Calculated properties

PBEsol run on hexagonal Mo3InTe3 in P63/m finished: volume per atom = 24.5 Å³/atom
MEAM (force field) run on L12 Pd3Fe in Pm-3m finished: volume per atom = 14.2 Å³/atom
PBE+D3(BJ) run on monoclinic Hf2ZrTaSe8 in P2/m, uniaxial strain ε = -1% along [010] finished: volume per atom = 23.1 Å³/atom
PET-OMAD-S (machine-learned potential) run on monoclinic Ba2LaNbS6 in C2/m finished: volume per atom = 26.3 Å³/atom
PBEsol run on orthorhombic ordered Ta1.5Nb0.5O5 in Pmm2, +1% isotropic strain within the (100) plane finished: volume per atom = 12.6 Å³/atom
PET-OMAD-S (machine-learned potential) run on CuZn2ScSe4 in I-42m, -2% biaxial strain in the (001) plane finished: volume per atom = 22.7 Å³/atom
PBE run on monoclinic CuAlSSe in Cc finished: volume per atom = 20.5 Å³/atom
PBE run on orthorhombic Ta2O5 in Pmmn, -0.75% isotropic strain within the (100) plane finished: volume per atom = 14.0 Å³/atom; vs expt.: unstrained Ta2O5 (Pmmm): volume 12.73 Å³/atom (diffraction)
PBEsol run on orthorhombic MnPd2 in Pnma, uniaxial strain ε = +1.5% along [001] finished: volume per atom = 14.3 Å³/atom
PBEsol run on orthorhombic MoCoNiSi6 in Imm2 finished: volume per atom = 13.7 Å³/atom
CHGNet 0.3.0 (machine-learned potential) run on monoclinic Al4AsPSb2 in Pm, pressurized to 3 GPa finished: volume per atom = 24.2 Å³/atom
PET-OMAD-S (machine-learned potential) run on WMoSi4 in C2/m finished: volume per atom = 13.3 Å³/atom